Crystal & Space group & Case & Functional & Theoretical smallest direct gap [eV] & measured \\
\hline
NbVLi$_{2}$O$_{6}$ & P4/m, No. 83 & at the lattice parameters of Li$_{2}$TaNbO$_{6}$ & GGA-PBEsol & 0.745 & - \\
Zn4GeSiO8 & I-4 & +2% uniaxial strain along [110] & PW91 & 2.313 & - \\
Al$_{4}$PSb$_{3}$ & Amm2, No. 38 & at the lattice parameters of Ga$_{4}$PSb$_{3}$ & HSE06 hybrid DFT & 0.988 & - \\
ZrHfPb$_{2}$O$_{6}$ & P4/mmm, No. 123 & - & HSE06@PBE & 3.505 & - \\
KLaHf2O6 & Amm2 & - & GGA-PBE & 3.832 & - \\
rhombohedral AlGaIn2O6 & No. 146 & +2.25% uniaxial strain along [0001] & HSE06@PBE & 3.449 & - \\
WMoS4 & - & sheet, +2% uniaxial strain in its plane, at right angles to a shortest lattice vector, other dimensions held & HSE06@PBE & 2.145 & - \\
Al$_{3}$InSb$_{4}$ & Pm, No. 6 & - & revPBE & 0.774 & - \\
NbTaK$_{2}$O$_{6}$ & Amm2, No. 38 & under biaxial strain of -0.75% in the (001) plane & HSE06 hybrid DFT & 3.308 & - \\
PtSnSe$_{4}$ & - & sheet, +3% equibiaxial in-plane strain & r2SCAN meta-GGA & 1.435 & - \\
Ge$_{2}$ZrHfO$_{6}$ & Pmm2, No. 25 & - & HSEsol & 2.909 & - \\
InBPSb & R3m, No. 160 & - & r2SCAN meta-GGA & 0.808 & - \\
InGa2P3 & P3m1 & +1% biaxial strain in the (0001) plane & GW (G0W0 from LDA) & 1.582 & - \\
SnSi4C5 & P3m1 & - & GW (G0W0 from PBE) & 3.224 & - \\
ZrPbO$_{3}$ & P4mm, No. 99 & - & GGA-PBE & 2.679 & - \\
CdCaF$_{4}$ & P4/mmm, No. 123 & under biaxial strain of +0.8% in the (100) plane & HSE06 hybrid DFT & 6.337 & - \\
Pb$_{6}$OTe$_{5}$ & C2/m, No. 12 & - & GGA-PBE & 0.629 & - \\
SnSSe & P$\bar{3}$m1, No. 164 & - & r2SCAN+D3(BJ) & 1.603 & - \\
Ta$_{2}$O$_{5}$ & Cmmm, No. 65 & - & PBE0@PBE & 5.206 & Ta2O5 (Amm2): band gap = 4.0 eV (powder, diffuse reflectance) \\
AlIn$_{3}$P$_{2}$As$_{2}$ & Cm, No. 8 & under biaxial strain of +4.5% in the (100) plane & GGA-PBEsol & 0.268 & - \\
WSSe & P$\bar{3}$m1, No. 164 & ε_[1$\bar{1}$00] = +1.2%, uniaxial & DFT-LDA & 1.631 & WSSe (alloy, P63/mmc): optical gap = 1.77 eV (1 layer, micro-photoluminescence peak) \\
AlB$_{5}$N$_{6}$ & Amm2, No. 38 & at 8 gigapascals & GGA-PBE & 2.527 & - \\
Ga$_{3}$InCd$_{2}$O$_{8}$ & R$\bar{3}$m, No. 166 & under biaxial strain of +2.4% in the (0001) plane & HSE06@PBE & 2.865 & - \\
Y$_{2}$Ba$_{3}$O$_{6}$ & I4/mmm, No. 139 & - & HSEsol & 3.994 & - \\